DFT results

[r2SCAN] ordered Ga0.5Al0.5P (P-4m2), at 3 GPa: lowest q = 0 optical phonon frequency ν_opt (minus sign if imaginary) = 126.3 1/cm
[LDA] SiSn (Pmma): lowest q = 0 optical phonon frequency ν_opt (minus sign if imaginary) = 50.36 1/cm
[rigid-ion Morse (force field)] Ge2SnSiO8 (Immm): lowest q = 0 optical phonon frequency ν_opt (minus sign if imaginary) = -165.3 1/cm
[r2SCAN] BaB6 (Pm-3m): lowest q = 0 optical phonon frequency ν_opt (minus sign if imaginary) = 191.0 1/cm
[SevenNet-l3i5 (machine-learned potential)] ordered In0.8Al0.2N (R-3m): lowest q = 0 optical phonon frequency ν_opt (minus sign if imaginary) = 68.87 1/cm
[PBE] In2SbAs (P-4m2), -1.5% uniaxial strain along [001] (remark: doubtful: the k-mesh, or the interpolation on it, may be too coarse): lowest q = 0 optical phonon frequency ν_opt (minus sign if imaginary) = 34.85 1/cm
[PBE] Ge11Si (P3m1): lowest q = 0 optical phonon frequency ν_opt (minus sign if imaginary) = 39.26 1/cm
[PET-OMat-S (machine-learned potential)] WVO4 (Cmmm) (remark: doubtful: it relaxed to a cell whose proportions differ from the given one's by over 8%): lowest q = 0 optical phonon frequency ν_opt (minus sign if imaginary) = 153.4 1/cm
[vdW-DF-cx] h-BN (P63/mmc), +2% uniaxial strain along [1-100]: lowest q = 0 optical phonon frequency ν_opt (minus sign if imaginary) = 52.65 1/cm
[LDA] cubic SrTiO3, -3% uniaxial strain along [111]: lowest q = 0 optical phonon frequency ν_opt (minus sign if imaginary) = 68.26 1/cm, relative permittivity ε_r (electronic contribution, averaged over directions) = 6.370 [measured: unstrained SrTiO3 (Pm-3m): electronic permittivity = 5.8 (powder, infrared reflectivity fit)]
[PET-OMat-S (machine-learned potential)] Nb3SnS8 (P-4m2): lowest q = 0 optical phonon frequency ν_opt (minus sign if imaginary) = -99.95 1/cm
[PET-OMAD-S (machine-learned potential)] SnSi7 (Pmm2): lowest q = 0 optical phonon frequency ν_opt (minus sign if imaginary) = 70.37 1/cm
[PET-MAD-S 1.6+D3(BJ) (machine-learned potential)] Sr2InTaN4 (C2/m): lowest q = 0 optical phonon frequency ν_opt (minus sign if imaginary) = -170.3 1/cm
[PBEsol] ThB2C (R-3m): lowest q = 0 optical phonon frequency ν_opt (minus sign if imaginary) = 98.84 1/cm
[SevenNet-l3i5 (machine-learned potential)] Mg6TeSO12 (R-3): lowest q = 0 optical phonon frequency ν_opt (minus sign if imaginary) = 95.06 1/cm
[r2SCAN] ordered InSb0.75P0.25 (P-43m): lowest q = 0 optical phonon frequency ν_opt (minus sign if imaginary) = 47.09 1/cm